| compound | space group | system | experiment | theory | remark | result |
|---|---|---|---|---|---|---|
| HfZrSnS6 | Cm, #8 | -1% biaxial strain in the (001) plane | - | GW (G₀W₀@r2SCAN) | - | calculated Eg^dir 2.334 eV |
| Nb2PdSi2 | Immm, #71 | +0.75% uniaxial strain along [100] | - | PET-OMat-S (machine-learned potential) | without LO-TO splitting | highest optical phonon frequency at Γ 465 cm-1 |
| YRuIr | Imma | +3% biaxial strain in the (001) plane, other dimensions held | - | PET-OMAD-S (machine-learned potential) | without LO-TO splitting | highest optical phonon frequency at Γ 203 cm-1 |
| Ta2CrIr | P4/mmm, #123 | -1.2% biaxial strain in the (001) plane | - | r²SCAN | without LO-TO splitting | highest optical phonon frequency at Γ 284 cm-1 |
| Ta2O5 | Pmmn | +2% uniaxial strain along [001] | unstrained Ta2O5 (phase not stated): band gap = 3.9 eV | DSH | - | calculated energy band gap 5.28 eV |
| BaSr2Pd6Sn3 | C2/m, #12 | - | - | GGA-PBEsol | - | average distance between Ba and its 14 nearest neighbours 3.513 Å; average distance between Sr and its 14 nearest neighbours 3.501 Å |
| titanium | P6/mmm, #191 | - | Ti (P63/mmc): volume = 17.66 Å³/atom (diffraction) | EAM (force field) | - | V/N 18.1 Å³ per atom |
| Ni2AgGe | P4/mmm, #123 | - | - | GGA-PBEsol | - | minimum optical phonon frequency ω_min at the Γ point (imaginary modes negative) 40.62 cm-1 |
| NbVP | P-62m, #189 | - | - | PBEsol+SOC | - | DOS near EF (about ±0.2 eV) 0.519 states/eV per atom |
| NaGeSb | R3m, #160 | - | - | N12 | - | minimum optical phonon frequency ω_min at the Γ point (imaginary modes negative) 93.47 cm-1 |
| La3AlC | Pm-3m, #221 | - | - | AM05 | - | V/N 27.1 Å³ per atom |
| SbInS3 | R3c, #161 | - | - | HSE12s | - | calculated Eg^dir 1.881 eV |
| CoNi2Al3 | P-3m1 | - | - | DFT-LDA | - | V/N 11.3 Å³ per atom |
| ordered YTiSi0.5Ge0.5 | Imma, #74 | - | - | r²SCAN | - | crystallographic density Dx 4.982 g/cc; average distance from each atom to its closest neighbor 2.797 Å; unit-cell edge length a 5.725 Å; lattice parameter b 5.726 Å; c-axis lattice parameter 15.22 Å; average distance between Ge and its 9 nearest neighbours 2.888 Å |
| RbKLiAs | P21/m | - | - | optB86b-vdW | - | V/N 31.5 Å³ per atom |
| GaBiO4 | Cmmm | +4.5% shear strain between [100] and [001] | - | r²SCAN | without LO-TO splitting | highest optical phonon frequency at Γ 708 cm-1 |